Simulation summary

hexagonal gadolinium oxide / DFT-PBEsol / largest spin moment on one atom: 6.878 μB
gallium selenide, neutral gallium-on-selenium antisite in a sheet, periodic cell with 36 atoms / revPBE+D3(BJ) / largest spin moment on one atom: 0.279 μB
Mn$_2$SSe(11-20) surface (P3m1, trigonal), 4.0 Å thick film / vdW-DF2 (remark: not the ground state) / largest spin moment on one atom: 4.693 μB
rhombohedral bismuth ferrite / DFT-PBE / largest spin moment on one atom: 3.701 μB [measured: ordered moment = 3.9 μB (for Fe, give or take 0.2, including the spin that spreads onto neighbouring oxygen, at 5 K, by inelastic neutron scattering, on a single crystal)]
LiCuPO$_4$ (P-1, triclinic) / PBEsol+D3 (remark: doubtful: the moment doesn't fit the electron count, so bands are partly filled on this k-mesh) / largest spin moment on one atom: 0.574 μB
CdMnTe$_2$(11-20) surface (P3m1, trigonal), 6.8 Å thick film / DFT-PBEsol (remark: not the ground state) / largest spin moment on one atom: 4.273 μB
AlFeP2S6, isolated sheet / LAK / largest spin moment on one atom: 2.988 μB
In$_4$Ga$_{12}$Te$_4$SbSe$_{11}$ (P3m1, trigonal) / DFT (LDA) (remark: doubtful: the moment doesn't fit the electron count, so bands are partly filled on this k-mesh) / largest spin moment on one atom: 0.086 μB
VBrCl (Cm, monoclinic) / optB88-vdW / largest spin moment on one atom: 2.564 μB
CrVO4-type iron vanadate / DFT-HSE06 (remark: not the ground state) / largest spin moment on one atom: 4.243 μB [measured: FeVO4 (P-1): ordered moment = 4.51 μB (for Fe, the largest of three sites, along the ellipse's major axis, at 2 K, by neutron diffraction)]
InFe3O6 (R3) / DFT-PBEsol / largest spin moment on one atom: 3.751 μB
HgMnO$_3$ (Pm-3m, cubic) / WC / largest spin moment on one atom: 2.480 μB
Ni4MnCu3 (I4/mmm) / DFT-r2SCAN / largest spin moment on one atom: 3.671 μB
K$_2$NaGaAs$_2$ (C2/c, monoclinic), lead substituting for gallium, on 1 of 4 sublattice sites / HSEsol / largest spin moment on one atom: 0.079 μB
ramsdellite manganese dioxide(001) surface, 7.0 Å thick film / DFT-PBEsol (remark: not the ground state) / largest spin moment on one atom: 2.803 μB
rutile vanadium dioxide(100) surface (P4$_2$/mnm, tetragonal), 11.3 Å thick film / DFT-PBEsol (remark: doubtful: differences from other cells or methods may come from unequal k-meshes, smearings or other settings) / largest spin moment on one atom: 0.975 μB